La2ZrS5 in Pnma; PBE+D3; lattice constant a: 11.339 Å; lattice constant b: 8.196 Å; lattice constant c: 7.326 Å [experiment: a = 11.478, b = 8.201, c = 7.38 Å (100 K, diffraction, on the paper's own axes)]
berthierite (FeSb₂S₄) in Pnma; LAK; lattice constant a: 12.059 Å; lattice constant b: 3.775 Å; lattice constant c: 15.014 Å [experiment: a = 11.423, b = 3.765, c = 14.174 Å (diffraction, on the paper's own axes)]
wurtzite InN; vdW-DF2; lattice constant a: 3.652 Å; lattice constant c: 5.931 Å [experiment: a = 3.54 Å (wurtzite, 298 K)]
YRh2 in Fd-3m; HSEsol; lattice constant a: 7.405 Å [experiment: a = 7.498 Å (diffraction)]
gamma-Ag₂WO₄ in Fd3̄m; HSE06; lattice constant a: 9.437 Å [experiment: a = 9.335 Å (powder X-ray diffraction)]
rutile FeF₂ in P4₂/mnm; PBE+U; lattice constant a: 4.802 Å; lattice constant c: 3.353 Å [experiment: a = 4.69, c = 3.31 Å (rutile)]
chalcocyanite (CuSO₄); B3LYP; lattice constant a: 8.442 Å; lattice constant b: 6.834 Å; lattice constant c: 4.990 Å [experiment: a = 8.409, b = 6.709, c = 4.833 Å (crystal structure refinement, on the paper's own axes)]
YCo₃B₂ in P6/mmm; r2SCAN+D3; lattice constant a: 5.011 Å; lattice constant c: 2.928 Å [experiment: a = 5.051 Å (298 K)]
RbTiO(AsO₄) in Pna2₁; B3LYP; lattice constant a: 13.423 Å; lattice constant b: 6.756 Å; lattice constant c: 10.876 Å [experiment: a = 13.218, b = 6.65, c = 10.761 Å (10 K, diffraction, on the paper's own axes)]
CaAlSiN3 in Cc; HSE06; lattice constant a: 9.842 Å; lattice constant b: 5.644 Å; lattice constant c: 5.029 Å
V₄O₇ in P1̄; optB86b-vdW; lattice constant a: 5.508 Å; lattice constant b: 6.760 Å; lattice constant c: 7.005 Å; cell angle α: 64.42 degrees; cell angle β: 70.68 degrees; cell angle γ: 75.21 degrees [experiment: a = 5.504 Å (four-circle X-ray diffraction, on the paper's own axes)]
scheelite-type NaIO₄ in I4₁/a; PBEsol; lattice constant a: 5.345 Å; lattice constant c: 11.770 Å [experiment: a = 5.32, c = 11.93 Å (scheelite type)]
LuIr₂ in Fd3̄m; r2SCAN; lattice constant a: 7.463 Å [experiment: a = 7.453 Å (diffraction)]
A15 Nb₃Ge; revPBE; lattice constant a: 5.184 Å [experiment: a = 5.133 Å (A15)]
Bi₃FeMo₂O₁₂ in C2/c; r2SCAN; lattice constant a: 16.935 Å; lattice constant b: 11.666 Å; lattice constant c: 5.282 Å; cell angle β: 107.51 degrees
cubic Lu₂O₃; BLYP; lattice constant a: 10.540 Å [experiment: a = 10.37 Å (cubic)]
PbCl2-type SnCl₂; optB88-vdW; lattice constant a: 7.773 Å; lattice constant b: 4.401 Å; lattice constant c: 9.255 Å [experiment: a = 7.793, b = 4.43, c = 9.207 Å (diffraction, on the paper's own axes)]
B2 RhAl in Pm-3m; HSE06; lattice constant a: 2.969 Å [experiment: a = 2.99 Å (CsCl type)]
rock-salt KBr; r2SCAN; lattice constant a: 6.609 Å [experiment: a = 6.58 Å (rock-salt, powder X-ray diffraction)]
vacancy-ordered double perovskite Rb₂TeBr₆; PBE; lattice constant a: 11.105 Å [experiment: a = 10.713 Å (X-ray diffraction)]
MgNi₃C in Pm3̄m; vdW-DF2; lattice constant a: 3.902 Å [experiment: a = 3.812 Å (powder)]
NaV₂O₄ in C2/c; SCAN; lattice constant a: 11.664 Å; lattice constant b: 5.770 Å; lattice constant c: 5.091 Å; cell angle β: 108.46 degrees
alpha-Mg; r2SCAN-L; lattice constant a: 3.133 Å; lattice constant c: 5.138 Å [experiment: a = 3.209, c = 5.211 Å (hcp, 298 K, average of several determinations)]
orthorhombic VIr; MS2; lattice constant a: 5.731 Å; lattice constant b: 6.717 Å; lattice constant c: 2.797 Å [experiment: a = 5.791, b = 6.756, c = 2.796 Å (diffraction, on the paper's own axes)]
D022 TaAl₃; vdW-DF-cx; lattice constant a: 3.840 Å; lattice constant c: 8.521 Å [experiment: a = 3.85 Å (TiAl3 type (DO22))]
beta-LiGaO₂; vdW-DF2; lattice constant a: 5.522 Å; lattice constant b: 6.464 Å; lattice constant c: 5.158 Å [experiment: a = 5.406, c = 5.013 Å (on the paper's own axes)]
alpha-Al2O3 in R-3c; PBE; lattice constant a: 4.809 Å; lattice constant c: 13.124 Å [experiment: a = 4.75, c = 12.97 Å (corundum, hexagonal axes)]
Ni₂SiO₄ spinel; PBE0; lattice constant a: 8.043 Å [experiment: a = 8.044 Å (single crystal, 296 K, single-crystal X-ray diffraction at 23 C)]
marcasite-type RuSb₂ in Pnnm; revPBE; lattice constant a: 6.047 Å; lattice constant b: 6.777 Å; lattice constant c: 3.242 Å [experiment: a = 5.951, b = 6.674, c = 3.179 Å (X-ray diffraction, on the paper's own axes)]
antifluorite Be2B in Fm-3m; PBE; lattice constant a: 4.569 Å [experiment: a = 4.661 Å (fluorite type)]
Hg₃AsS₄Br in P6₃mc; PBE+D3; lattice constant a: 7.510 Å; lattice constant c: 9.161 Å [experiment: a = 7.437, c = 9.347 Å (single crystal, 293 K, single-crystal X-ray diffraction)]
Ni2ZrSn in Fm-3m; PBE+D3; lattice constant a: 6.242 Å [experiment: a = 6.276 Å (diffraction)]